First-principles data

| Compound | Space group | System | Functional | Remark | Result | experimental value |
|---|---|---|---|---|---|---|
| SrBiAs | Cmcm | neutral As-on-Bi antisite, 30-atom cell | HSEsol | doubtful: the cells may differ in a second way, such as a distortion that only some of them made, so their differences needn't come from the stated change | DOS near EF (about ±0.4 eV) 0.296 states/eV per atom | - |
| orthorhombic AsPd2Sc5 | Fmmm, orthorhombic | neutral Pd vacancy (V_{Pd}), 32-atom cell, from the pure elements | BEEF-vdW | doubtful: it includes the strain energy of another functional's geometry | defect formation energy 2.28 eV | - |
| tetragonal Cr3V5 | P4/mmm, tetragonal | (110) slab, 4.1 Å film | PBEsol | - | work function φ 4.74 eV | - |
| Nb2FeZn | Cmmm | - | r2SCAN | - | average volume per atom 15.0 Å³/atom | - |
| monoclinic Al5Cr2Hf | C2/m, monoclinic | - | PBEsol | - | DOS near EF (about ±0.4 eV) 0.619 states/eV per atom | - |
| orthorhombic In4NP3 | Amm2, orthorhombic | neutral P vacancy (V_{P}) (site 2 of 2), 32-atom cell, from the pure elements | r²SCAN+rVV10 | - | defect formation energy 1.60 eV | - |
| Rb2BaO2 | C2/m | N substituting for O, 1 in 14 | vdW-DF-cx | doubtful: it includes the strain energy of another functional's geometry | substitution energy 5.39 eV | - |
| cubic PdSSn | P213, cubic | - | TPSS | - | theoretical occupied-unoccupied gap 0.073 eV | - |
| orthorhombic Ba3O9PbTi2 | Amm2, orthorhombic | - | PBEsol | - | lattice parameter a 12.03 Å; b lattice parameter 5.856 Å; lattice parameter c 5.917 Å | - |
| tetragonal BaO2 | I4/mmm | - | DD-r²SCANH | - | theoretical widest DOS gap near the Fermi level EF 5.277 eV; theoretical occupied-unoccupied gap 5.277 eV | - |
| Ta3NbC2N2 | P-6m2 | (11-20) surface, 6.0 Å film | r²SCAN+SOC | - | DOS near EF (about ±0.2 eV) 0.560 states/eV per atom | - |
| monoclinic KO3PdSm | C2/m, monoclinic | - | PBEsol | - | lattice parameter a 13.05 Å; b lattice parameter 3.891 Å; lattice parameter c 7.331 Å; ρ 6.342 g/cm³; ⟨dNN⟩ 2.149 Å; lattice parameter β (conventional cell) 104.7 degrees | a = 13.101, b = 3.928, c = 7.34 Å (294 K, X-ray diffraction, on the paper's own axes) |
| AlMn2Si | - | thin film exposing the (100) face, about 8 Å thick (on the ordered crystal's own axes) | LDA | - | work function φ 4.77 eV | - |
| tetragonal AuRuTa | I4mm, tetragonal | - | r2SCAN | - | average volume per atom 16.3 Å³/atom | - |
| monoclinic AlIn4N6Sc | C2, monoclinic | neutral In vacancy (V_{In}) (site 3 of 4), 36-atom cell | HSE06 | - | theoretical widest DOS gap near the Fermi level EF 1.085 eV; theoretical occupied-unoccupied gap 1.085 eV; net μ_spin per cell 3 μ_B; highest spin magnetic moment among all atomic sites 0.587 μ_B | - |
| tetragonal N2ScY | I41/amd, tetragonal | - | PBEsol | - | elastic tensor component C44 133.2 GPa; ν (Hill average) 0.206; vL (polycrystal) 8.390 km/s; polycrystalline shear wave velocity 5.104 km/s; Debye temperature ΘD from the average sound velocity 718.1 K | - |
| trigonal Pd2SbTe3 | P-3, trigonal | Sb-site Bi (Bi_{Sb}), 1 in 6 | LAK | - | DOS near EF (about ±0.4 eV) 0.439 states/eV per atom | - |
| monoclinic Br2Cl4KMoRb | C2, monoclinic | - | HISS | doubtful: the cell and its end members may not have kept one structure | mixing energy relative to K2MoCl4Br2 and Rb2MoCl4Br2 in the C2/m structure 1.435 meV/atom | - |
| Cu17In2 | R-3m | - | vdW-DF3-opt2 | - | DOS near EF (about ±0.4 eV) 0.345 states/eV per atom | - |
| tetragonal FePd6W | P4/mmm, tetragonal | neutral W vacancy (V_{W}), 32-atom cell, from the pure elements | PBEsol | - | defect formation energy 0.00 eV | - |
| tetragonal CoPt | P4/nmm, tetragonal | (100) slab, 10.7 Å film | HSE12s | doubtful: it includes the strain energy of another functional's geometry | E_surf 0.77 J m⁻² | - |
| Fe2Si4Zr3 | - | thin film exposing the (010) face, about 8 Å thick (on the ordered crystal's own axes), with Mn for the outermost Fe | HISS | - | theoretical bandgap 0.00 eV | - |
| monoclinic Mo3NbS3Se5 | Cm, monoclinic | - | mBEEF | - | DOS near EF (about ±0.4 eV) 0.322 states/eV per atom | - |
| monoclinic B2TiV | Pm, monoclinic | - | PBEsol | doubtful: it relaxed to a cell whose proportions differ from the given one's by over 8% | theoretical bandgap 0.00 eV | - |